Simulation summary

According to hybrid DFT (HSE06), N substituting for O (next to 1 Si) in sillimanite (Al2SiO5) [Pnma] (1 in 20) has a calculated widest gap near the Fermi level of 3.355 eV, a calculated gap between filled and empty levels of 3.345 eV, a net spin moment of the cell of 1 μB and a largest spin moment on one atom of 0.575 μB. In the lab, undoped Al2SiO5 (Pnma) shows a band gap of 9.1 eV (single crystal, XPS valence edge plus core-level electron energy loss onset).
According to PW91, Sb substituting for Si (site 3 of 5) in SnSi5 [P3m1] (1 in 20) (remark: doubtful) has a net spin moment of the cell of 0.309 μB and a largest spin moment on one atom of 0.009 μB.
At the DFT (PBE) level, the (11-20) surface of AsP [R3m] (21.8 Å film) (remark: doubtful: it includes the strain energy of another functional's geometry) shows a surface energy of 0.6 J/m2.
At the PET-OMat-S (machine-learned potential) level, the P_Sb defect in Na3SbO4 [P-43n] (1 out of 4) shows a substitution energy of -4.5 eV.
According to DFT (PBEsol), vanadium at the Ti position in cubic perovskite SrTiO3 (V doping level: 25%) (remark: doubtful: the moment doesn't fit the electron count, so bands are partly filled on this k-mesh) has a net spin moment of the cell of 0.868 μB and a largest spin moment on one atom of 0.594 μB.
According to DFT (PBE), the (11-20) surface plane of InAlBAs3 [P3m1] (3.9 Å slab) has an electron affinity of 3.9 eV.
According to DFT (PBEsol), the (111) surface plane of Rh (19.7 Å slab) has a mean distance to the nearest neighbour of 2.658 Å, a distance between the film's outermost nuclei of 17.38 Å and a shortest distance between two atoms of 2.643 Å.
According to DFT (PBEsol), Pr [Fm-3m] has a volume of 23 Å³/atom. In the lab, Pr (P63/mmc) shows a volume of 34.56 Å³/atom (diffraction).